First-principles data

compound	space group	functional	remark	calculated energy gap [eV]	observed
Y₃InS	Pnma, No. 62	r2SCAN+rVV10	-	0.00	-
Cu₃Al₄PS₆	R3, No. 146	HSE06 hybrid DFT	-	2.96	-
RbScAl4CTeSe5	Cm	evGW0	-	2.91	-
Tb7BiO12	Pcca	HSE06 hybrid DFT	4f levels left out	3.69	-
strontium zinc oxide	Pnma, No. 62	DD-RSH-CAM with spin-orbit coupling	-	5.35	SrZnO2 (Pnma): band gap = 3.95 eV (nanostructure, optical absorption edge)
SrLa2GeTe2	P-3m1	HSE06 hybrid DFT	-	0.27	-
Na₂InGaTe₄	I4̄2m, No. 121	HSE06 hybrid DFT	-	1.11	-
SrBeI₄	P2₁/c, No. 14	HSE06 hybrid DFT	-	4.48	-